Computed values

Compound  Symmetry  System  Theory  Remark  Result  observed
tetragonal CuNi3Fe2  P4/mmm, No. 123  -  SevenNet-0 (machine-learned potential)  -  cell volume per atom 11 A^3/atom  -
In3AlP4  Cm  -  r2SCAN  -  computed band-gap energy 1.6 eV  In3AlP4 (alloy, P63mc): band gap = 2.05 eV (nanostructure, 300 K, cathodoluminescence)
monoclinic Ni4PtCo  Pm, No. 6  -  PET-OMat-S (machine-learned potential)  -  cell volume per atom 12 A^3/atom  -
monoclinic AgScTeSe  P2/m, No. 10  -  HSE06  -  computed minimum direct band gap 1.028 eV  -
lithium niobate-type TiMgO3  -  -1% biaxial strain in the (0001) plane  HSE06+BSE  -  binding energy of the lowest zero-momentum exciton 0.887 eV; energy of the first bright exciton 4.619 eV; refractive index n at 589 nm with electron-hole interaction 2.270  unstrained TiMgO3 (geikielite (hexagonal), R-3): refractive index = 2.19 (mean index)
orthorhombic Al3ScN4  Amm2, No. 38  Amm2 order  revTPSS  -  median optical excitation energy 7.008 eV  -
tetragonal Al2CaSe2S2  P-4, No. 81  -  HSE06  -  computed band-gap energy 4.6 eV  -
orthorhombic PbSrBaF6  Imm2, No. 44  -  HSE06  -  computed minimum direct band gap 6.780 eV  -
trigonal CrSeS  P3m1, No. 156  on the lattice of VSeS  rev-vdW-DF2  -  C12 43.21 GPa; C13 25.32 GPa; C33 32.45 GPa; C44 12.37 GPa; largest local magnetic moment (spin contribution) 2.269 μ_B; VRH Poisson's ratio 0.287  -
tetragonal CClAs  I4mm, No. 107  at 1.5 GPa  MS2  -  me* 0.91 mₑ  -
Zn3SnHg2S6  P1  -2.4% uniaxial strain along [100]  PBEsol  -  E(ε) − E(0) 1.932 meV atom⁻¹; uniaxial stress (tension positive) -1.086 GPa  -
hexagonal Cr5Ge3C  P6_3/mcm, No. 193  -2.4% uniaxial strain along [0001]  PBEsol  -  net magnetic moment μ 0.3 μ_B/atom  -
hexagonal MoP  P6_3/mmc, No. 194  -  PET-OMat-S (machine-learned potential)  -  cell volume per atom 15 A^3/atom  MoP (P-6m2): volume = 14.35 Å³/atom (diffraction)
monoclinic Ni2CuPt2Fe2  C2/m, No. 12  -  PBEsol  -  formation energy from the elements -0.1 eV atom⁻¹  -
tetragonal TaYGe  I4/mmm, No. 139  -  PBEsol  -  mean density of states in a window of roughly ±0.2 eV centred on EF 1.027 states/eV per atom  -
orthorhombic Rb4O8ICl3  Imm2, No. 44  +2% uniaxial strain along [010], other dimensions held  PBEsol  doubtful  me* 0.85 mₑ  -
fcc Pd  -  -  PBEsol  -  C44 76.99 GPa; VRH Poisson's ratio 0.381; longitudinal acoustic velocity (polycrystalline average) 4.762 km/s; S-wave velocity of the polycrystalline material 2.085 km/s; Debye characteristic temperature from elastic data 287.2 K  C44 = 71.37 GPa (single crystal, 293 K, ultrasonic), Poisson's ratio = 0.39 (fcc, 298 K, annealed), longitudinal speed of sound = 4540 m/s (fcc, 293 K), transverse speed of sound = 1900 m/s (fcc), Debye temperature = 275 K (fcc, calorimetric, approximate)
triclinic CuGe2O5  P-1, No. 2  on the lattice of CdGe2O5  r2SCAN  -  net magnetic moment μ 0.1 μ_B/atom  -
tetragonal MgSr4O5  I4/mmm, No. 139  -  r2SCAN  -  harmonic mean of the directional hole effective masses 1.084 mₑ  -
rhombohedral CuYF6  R-3, No. 148  -  SevenNet-l3i5 (machine-learned potential)  -  C44 29.79 GPa; VRH Poisson's ratio -0.040; longitudinal acoustic velocity (polycrystalline average) 3.227 km/s; S-wave velocity of the polycrystalline material 2.325 km/s; Debye characteristic temperature from elastic data 300.2 K  -
trigonal Cu3FrS2  P-3m1, No. 164  -  vdW-DF2  doubtful: it relaxed to a cell whose proportions differ from the given one's by over 8%; without LO-TO splitting  highest-frequency Γ mode without LO–TO splitting 379 1/cm  -
monoclinic Pt2CoFe3  P2/m, No. 10  -  PBEsol  -  mean density of states in a window of roughly ±0.2 eV centred on EF 0.636 states/eV per atom; spin polarization near the Fermi level -37.70 %; largest local magnetic moment (spin contribution) 2.780 μ_B  -
orthorhombic Zr2SrBaO6  Amm2, No. 38  -2% biaxial strain in the (100) plane  SevenNet-0+D3(BJ) (machine-learned potential)  -  cell volume per atom 14 A^3/atom  -
trigonal Pt2TiS2Se4  P3m1, No. 156  at 0.5 GPa  r2SCAN+D3(BJ)-ATM  -  mean density of states in a window of roughly ±0.2 eV centred on EF 0.211 states/eV per atom  -